Simulation summary

calcium pyroniobate [P-1]; r²SCAN; lattice thermal conductivity along a at 300 K by the Boltzmann equation in r2SCAN 2.24 W/(m K); lattice thermal conductivity along b at 300 K by the Boltzmann equation in r2SCAN 2.86 W/(m K); lattice thermal conductivity along c at 300 K by the Boltzmann equation in r2SCAN 1.70 W/(m K); free path beyond which half of the heat is carried at 300 K by the Boltzmann equation in r2SCAN 8.0 nm; mean lattice thermal conductivity with one isotope of each element at 300 K by the Boltzmann equation in r2SCAN 2.20 W/(m K); share of the heat-carrying phonons' scattering that is by four-phonon collisions at 300 K by the Boltzmann equation in r2SCAN 15.1 %
antiperovskite K<sub>3</sub>OI; r²SCAN; volume 29.7 Å³/atom; vs measured: volume = 29.49 Å³/atom (diffraction)